C9H7N3 (P-1): theory against experiment

Volume: experiment: 10.68 Å³/atom (100 K, diffraction) | calculated: rVV10 10.2 Å³/atom; HSE06+D3(BJ) 10.5 Å³/atom; r2SCAN+D3(BJ) 10.22 Å³/atom; r2SCAN+rVV10 10.11 Å³/atom